Simulation summary

Mn$_2$ZnS$_3$ in Immm by PBEsol (remark: not the ground state) => atomic volume 15.5 Å^3/atom
AlSb in F-43m by PBE+D3(BJ) => atomic volume 29.0 Å^3/atom [observed: volume 28.86 Å³/atom (diffraction)]
ordered CuCl$_{0.5}$I$_{0.5}$ in R-3m by PET-OMat-S (machine-learned potential) => atomic volume 20.1 Å^3/atom
ZrMoP$_2$ in Imm2, uniaxial strain ∥ [001]: +1% by PET-OMAD-S (machine-learned potential) => atomic volume 16.0 Å^3/atom
MgGeO$_3$ in R32, (0001) biaxial strain, ε = -2.4% by SevenNet-l3i5 (machine-learned potential) => atomic volume 9.7 Å^3/atom [observed: unstrained MgGeO3 (C2/c): volume 10.88 Å³/atom (293 K, diffraction)]
ordered In$_{0.5}$Al$_{0.5}$N in Cm, uniaxial strain ∥ [010]: +2.4% by r2SCAN => atomic volume 13.0 Å^3/atom
ordered In$_{0.5}$Ga$_{0.5}$P in P3m1, uniaxial strain ∥ [0001]: -1.6% by LDA => atomic volume 22.0 Å^3/atom
ordered Si$_{0.5}$Sn$_{0.5}$ in Imm2 by PBEsol => atomic volume 26.8 Å^3/atom
GeSe2 in P-3m1 by rev-vdW-DF2 => atomic volume 23.0 Å^3/atom
Pb$_2$ZrTiO$_6$ in Amm2, (001) biaxial strain, ε = +4.5% by PBEsol => atomic volume 14.3 Å^3/atom
YNi$_2$B$_2$C in I4/mmm by PBE => atomic volume 10.9 Å^3/atom
MnFe$_2$Nb$_2$O$_8$ in C2/c by PBE+U => atomic volume 12.2 Å^3/atom
HfSi$_5$C$_3$Ge$_3$ in P3m1 by MACE-MPA-0 (machine-learned potential) => atomic volume 15.0 Å^3/atom
NaLiNi$_4$O$_6$ in P-3m1 by MACE-MPA-0 (machine-learned potential) => atomic volume 9.6 Å^3/atom
TiSi$_2$O$_6$ in C2, (100) biaxial strain, ε = -0.5% by PBE => atomic volume 14.1 Å^3/atom
Ba2PdO3 in Immm by LDA => atomic volume 16.6 Å^3/atom [observed: volume 17.39 Å³/atom (diffraction)]